Computed values

L21 ScCu2In(110), thickness t = 4.5 Å
functional: PBE
density of states within about 0.2 eV of the Fermi level: 0.667 states/eV per atom

Hf3CN2 (P-3m1)
functional: PET-OMAD-S (machine-learned potential)
elastic constant C44: 193.8 GPa
Poisson's ratio (Hill average): 0.231

ordered LiGa0.5Al0.5O2 (C2221)
functional: PBE+D3(BJ)
computed band gap: 3.82 eV

marcasite-type ruthenium diantimonide, neutral interstitial N, 24-atom supercell at +0.8% equibiaxial strain parallel to (001), Ru-rich growth conditions
functional: PET-OMat-S (machine-learned potential)
formation energy: 2.38 eV

alpha-quartz silica, neutral Si vacancy, supercell size: 27 atoms
functional: LDA
mean outward shift of the defect site's first shell of neighbours: -0.161 Å
largest shift of a host atom: 0.587 Å

BaZrTe6 (Amm2)
functional: PBE+D3(BJ)
volume: 30.3 Å³/atom

La2CrO6 (I-42m)
functional: optB88-vdW
computed band gap: 2.42 eV
experiment: La2CrO6 (C2/c): band gap = 2.39 eV (powder, diffuse reflectance absorption edge)

MgZn2O3 (I-4m2), neutral Mg vacancy, under -2.4% of biaxial strain in the (001) plane, 30-atom cell
functional: PBEsol
mean outward shift of the defect site's first shell of neighbours: 0.159 Å
largest shift of a host atom: 0.168 Å

tantalum pentoxide (Pbam)
functional: PBE0
computed band gap: 5.32 eV
experiment: Ta2O5 (orthorhombic): band gap = 4.1 eV

YNbSe4 (P-6m2), neutral Nb vacancy, 24-atom cell
functional: PBE+D3(BJ)
mean outward shift of the defect site's first shell of neighbours: 0.093 Å
largest shift of a host atom: 0.108 Å

vanadium disulfide (P-3m1), isolated sheet, 4L
functional: LDA
density of states within about 0.2 eV of the Fermi level: 0.639 states/eV per atom

wurtzite LiBr (P63mc)
functional: PBE
remark: doubtful: it includes the strain energy of another functional's geometry
formation energy: -1.64 eV/atom
experiment: LiBr (cubic, Fm-3m): formation enthalpy = -350 kJ/mol, or -1.81 eV/atom

ordered ZrSnS3.5Se0.5 (Cm), neutral Sn-on-S antisite (site 2 of 5), supercell size: 24 atoms
functional: r2SCAN+D3(BJ)-ATM
remark: doubtful
computed widest gap near the Fermi level: 0.391 eV

molybdenum mononitride (P63/mmc), neutral interstitial O, supercell size: 32 atoms
functional: PBE
largest shift of a host atom: 0.510 Å

ordered Ti0.75Zr0.25S2 (P2/m)
functional: LDA
volume: 18.3 Å³/atom

molybdenum monocarbide, slab cut parallel to the (10-10) plane, thickness ~8 Å, P replacing the outermost C atoms
functional: PBEsol
density of states within about 0.2 eV of the Fermi level: 0.650 states/eV per atom

Al3PAs2 (P3m1)
functional: PBE
volume: 22.6 Å³/atom

B32 lithium aluminide, neutral Al vacancy, 32-atom supercell, Al-rich conditions
functional: LDA
remark: doubtful: it includes the strain energy of another functional's geometry
formation energy: 0.93 eV

ordered InP0.5As0.25Sb0.25 (R3m), neutral P vacancy (site 1 of 2), 32-atom supercell, referenced to the pure elements
functional: PBE
formation energy: 1.58 eV

Na4CaCS (P-6m2)
functional: PBEsol
density of states within about 0.4 eV of the Fermi level: 0.145 states/eV per atom

IrCoCu2Al4 (P4mm), Ge-on-Al substitution (next to 4 Cu and 4 Ir), Ge doping level: 12.5%
functional: PBEsol
density of states within about 0.4 eV of the Fermi level: 0.375 states/eV per atom
spin polarisation near the Fermi level: -0.89 %
net spin moment of the cell: 0.514 μB
largest spin moment on one atom: 0.301 μB

hexagonal diamond silicon(10-10), film thickness: 13.3 Å, termination: H
functional: PBE0@PBE
remark: doubtful: differences from other cells or methods may come from unequal k-meshes, smearings or other settings
computed band gap: 2.03 eV
experiment: bulk Si (4-layer polytype, P63/mmc): band gap = 1.2 eV (optical transmission)

Ag, (001) film, about 8 Å thick, with Pt for the outermost Ag
functional: PBE
remark: doubtful
density of states within about 0.2 eV of the Fermi level: 0.867 states/eV per atom

gold(I) iodide (P42/ncm), isolated sheet, 3L
functional: LDA
hole mass (harmonic mean over directions): 0.383 m_e